Computed values

* Co2In3 in P-3m1, no. 164: WC electronic density of states near the Fermi level (within about 0.2 eV) 0.917 states/eV per atom, spin polarisation near the Fermi level -29.32 %, highest spin magnetic moment among all atomic sites 0.399 μ_B
* 36H-silicon carbide in P3m1, no. 156: OFR2 ΔH_f -0.29 eV per atom; vs measured: SiC (β, cubic, F-43m): formation enthalpy -65.3 kJ/mol (298 K)
* NiTaTi2 in P4/mmm, no. 123: DFT (PBEsol) ΔH_f -0.18 eV per atom
* Ge2O6SnZn in R3, no. 146: hybrid DFT (HSE06) onset energy of strong light absorption (abs. coeff. 10/μm) 4.332 eV, spectral reflectance at 589 nm 10.55 %, refractive index at a wavelength of 589 nm 1.962, extinction coefficient k at 589 nm 0.000, refractive index at a wavelength of 193 nm 2.076, extinction coefficient k at 193 nm 0.610
* LiBiO2 in P21/m: PBEsol+U+D3 cell volume per atom 14.2 Å3/atom; vs measured: LiBiO2 (Ibam): volume 14.51 Å³/atom (diffraction)
* C4H4S2 in P21, no. 4: r2SCAN+D3(BJ) ΔH_f 0.18 eV per atom
* 1T-platinum disulfide: optB88-vdW stiffness matrix element C33 26.87 GPa, stiffness matrix element C44 24.81 GPa, ν_H 0.222
* ScZr2In3 in Cmmm: r2SCAN-L (remark: doubtful: it includes the strain energy of another functional's geometry) ΔH_f -0.38 eV per atom
* Pd2Se3 in R-3m, no. 166, at 2 GPa: r2SCAN+rVV10 cell volume per atom 18.5 Å3/atom
* MgMn4SeTe4 in R3m, no. 160: GW (G0W0 from r2SCAN) theoretical band gap 1.56 eV
* F4SrZn in I41/a, no. 88, (100) in-plane biaxial strain of +1%: HSE06+BSE lowest direct exciton binding energy 1.664 eV, E_X (lowest bright state) 5.903 eV, onset energy of strong light absorption (abs. coeff. 10/μm) 5.765 eV, spectral reflectance at 589 nm 4.212 %, refractive index at a wavelength of 589 nm 1.516; vs measured: unstrained F4SrZn (I41/a): refractive index 1.455 (at 589 nm)
* IrRh2Fe3Cu2 in Fmmm: DFT-LDA magnetization M 1.23 μ_B/atom
* BiGaS2 in R-3m, no. 166: DFT-LDA Voigt–Reuss–Hill shear modulus 34.25 GPa, modulus of elasticity (Hill average) 83.16 GPa, stiffness matrix element C11 94.71 GPa, stiffness matrix element C12 20.41 GPa, stiffness matrix element C13 34.39 GPa, stiffness matrix element C33 69.26 GPa
* AlGa2P3 in Cm, no. 8, (010) in-plane biaxial strain of -1%: PBE0@PBE theoretical band gap 2.75 eV
* AsSb in P63mc, no. 186: DFT-LDA electronic density of states near the Fermi level (within about 0.2 eV) 0.361 states/eV per atom, mean magnitude of the group velocity on the Fermi surface 4.225 10⁵ m/s
* zinc silicon arsenide (ZnSiAs2) in Pna21, no. 33: DFT (r2SCAN) theoretical band gap 1.33 eV; vs measured: ZnSiAs2 (chalcopyrite, I-42d): band gap 1.7 eV (298 K)
* As3Mg2PPt10 in C2, no. 5, using the Mg2Ni10As3P cell parameters: DFT (PBEsol) mean nearest-neighbour distance 2.220 Å, mean first-shell distance at the Pt site 2.503 Å
* potassium tetrachloroaurate (KAuCl4) in C2/c, no. 15, using the RbAuCl4 cell parameters: hybrid DFT (HSE06) theoretical E_g^dir 3.253 eV
* AlLiSe4Sn in I-4, no. 82: EV93 extinction coefficient k at 193 nm 1.776, long-wavelength refractive index n_∞ averaged over polarisation directions 2.333, birefringence (n_e − n_o) 0.102
* Cr3MgTe8V in R3m, no. 160: mTASK magnetization M 0.72 μ_B/atom
* MoS6SnV in P3m1, no. 156, at 4 GPa: PBEsol+DMFT maximum PM-phase persistent d-shell moment 0.661 μ_B, maximum short-time (τ = 0) d-shell moment 1.879 μ_B, ratio of the quasiparticle effective mass to the band mass 1.528
* CuNa2PS4 in I-42m, no. 121: MACE-MPA-0 (machine-learned potential) cell volume per atom 22.4 Å3/atom
* Cu4P3S4 in P-1, no. 2, (001) in-plane biaxial strain of -1.6%: B1WC theoretical band gap 2.06 eV
* AlCu2InO4 in P2/m, no. 10, at 4.5 GPa: DFT (PBEsol) (remark: doubtful) mean clamped-ion dielectric constant 5.535, long-wavelength refractive index n_∞ averaged over polarisation directions 2.353